monoclinic Pt₅RaSi₁₂ (C2/m) by r2SCAN meta-GGA => compression modulus 142 GPa
Y2HgTe (Cmcm) by r2SCAN+rVV10 => compression modulus 70 GPa
monoclinic Pb₇Sn₈Te₁₆Zr (C2/m) by r2SCAN+rVV10 => compression modulus 43 GPa
triclinic Ga₇MnO₂₈Si₈ (P1) by r2SCAN meta-GGA => compression modulus 128 GPa
orthorhombic HfIr₂ (Cmmm) by r2SCAN meta-GGA => compression modulus 264 GPa
rhombohedral Fe₃MnSc₂ (R3̄m) by r2SCAN meta-GGA => compression modulus 96 GPa
hexagonal AgRa (P6₃/mmc) by r2SCAN+rVV10 => compression modulus 16 GPa
tetragonal BaRu₂Sb₂ (I4/mmm) by r2SCAN+rVV10 => compression modulus 67 GPa
Ba2In5P5 (Pnma) by r2SCAN+rVV10 => compression modulus 53 GPa
cubic GdInPt₄ (F4̄3m) by r2SCAN meta-GGA => compression modulus 176 GPa
K2SmF5 (Pnma) by r2SCAN meta-GGA => compression modulus 39 GPa
hexagonal BaSn₃ (P6₃/mmc) by r2SCAN+rVV10 => compression modulus 35 GPa
alpha-strontium metasilicate by r2SCAN meta-GGA => compression modulus 80 GPa; vs experiment: SrSiO3 (Pm-3m): bulk modulus 211 GPa (diamond-anvil cell P-V data)
orthorhombic LaO₄Sc₂ (Cmcm) by r2SCAN meta-GGA => compression modulus 171 GPa
LaAuBi2 (P4/nmm) by r2SCAN+rVV10 => compression modulus 66 GPa
tetragonal CaCo₂O₄ (I4₁/a) by r2SCAN+U => compression modulus 129 GPa
trigonal Fe₇Re₂ (P3̄m1) by r2SCAN meta-GGA => compression modulus 220 GPa
orthorhombic DyGeRh (Pnma) by r2SCAN meta-GGA => compression modulus 130 GPa
orthorhombic AsErSe (Pnma) by r2SCAN+rVV10 => compression modulus 87 GPa
trigonal O₂Sn₃Sr₉ (P3̄m1) by r2SCAN meta-GGA => compression modulus 38 GPa
monoclinic LiPd₃Si₂ (P2₁/m) by r2SCAN meta-GGA => compression modulus 129 GPa
monoclinic AlCa₂Pd₂ (C2/c) by DFT-LDA => compression modulus 75 GPa
triclinic Fe₁₃Mn₁₇O₄₀ (P1̄) by r2SCAN+U => compression modulus 168 GPa
orthorhombic Te₃Y₄Zn (Cmmm) by r2SCAN+rVV10 => compression modulus 62 GPa
tetragonal GeNi₅P (P4/mmm) by GGA-PBEsol => compression modulus 216 GPa
tetragonal Ge₃LaOs (I4mm) by GGA-PBEsol => compression modulus 112 GPa
tetragonal InAs (indium arsenide) (P4/nmm) by r2SCAN+rVV10 => compression modulus 42 GPa; vs experiment: InAs (F-43m): bulk modulus 57.94 GPa
Mn7Sb10O18I8 (P-1) by r2SCAN+U+rVV10 => compression modulus 25 GPa
scheelite-type silver pertechnetate by r2SCAN+rVV10 => compression modulus 59 GPa
trigonal Hf₆N (P3̄1m) by r2SCAN+rVV10 => compression modulus 135 GPa
PtPbSb (P2/m) by r2SCAN meta-GGA => compression modulus 87 GPa
Y2BiO2 (I4/mmm) by GGA-PBEsol => compression modulus 76 GPa